DFT results

Formula & Space group & lab value & Method & Remark & Result \\
\hline
calcium germanide Ca2Ge & Fm-3m & - & HSE06 & - & calculated min. direct gap 1.08 eV \\
AgGa2HO4 & Pmn21 & - & HSE06 & - & calculated min. direct gap 2.98 eV; calculated band gap with SOC 2.85 eV \\
HgZn6O7 & R3 & - & r²SCAN+rVV10 & - & calculated min. direct gap 0.39 eV \\
Ra2Ba2O(O2)3 & C2/m & - & HSE06 & - & calculated min. direct gap 4.14 eV \\
cesium gallium arsenide Cs3Ga13As10 & R-3 & - & r²SCAN & - & calculated min. direct gap 0.36 eV \\
TaS2Cl2 & C2/m & - & HSE06 & - & calculated min. direct gap 2.45 eV \\
sodium gallium hafnium nitride NaGa2Hf2N5 & P63mc & - & HSE06 & - & calculated min. direct gap 2.92 eV \\
Ge2Si & Imma & - & HSE06 & - & calculated min. direct gap 1.53 eV; calculated band gap with SOC 0.90 eV \\
polar orthorhombic O2Zr & - & O2Zr (monoclinic, P21/c): smallest direct gap 5.3 eV (electron energy loss spectroscopy) & HSE06 & - & calculated min. direct gap 5.64 eV \\
dysprosium gold sulfide DyAuS2 & R-3m & - & HSE06 & 4f levels left out & calculated min. direct gap 3.55 eV; calculated band gap with SOC 2.62 eV \\
ordered InAs0.6P0.4 & Imm2 & InAs0.6P0.4 (alloy, F-43m): band gap 0.79 eV (film, 77 K, photoluminescence) & HSE06 & - & calculated min. direct gap 0.71 eV; calculated band gap with SOC 0.63 eV \\
mercury zinc selenide HgZn2Se3 & Cc & - & HSE06 & - & calculated min. direct gap 1.43 eV; calculated band gap with SOC 1.30 eV \\